Simulation summary

Compound; Symmetry; System; Theory; Result; expt.
marcasite-type ruthenium diarsenide; -; under 8 GPa; PBE; volume 16.5 Å³ per atom; RuAs2 (Pnnm) at ambient pressure: volume 16.61 Å³/atom (diffraction)
Sn₃S₂Se₄; No. 146; under 1.5 GPa; PET-MAD-S 1.6+D3(BJ) (machine-learned potential); volume 24.0 Å³ per atom; -
TiTaWSi₆; No. 3; uniaxially strained by -3% along [001]; PBEsol; "density of states within about 0.2 eV of the Fermi level 0.342 states/eV per atom; energy relative to the unstrained cell 15.45 meV/atom; uniaxial stress, positive in tension -12.07 GPa"; -
MgZnTe2; P3m1; -; PBE; formation energy -0.65 eV per atom; -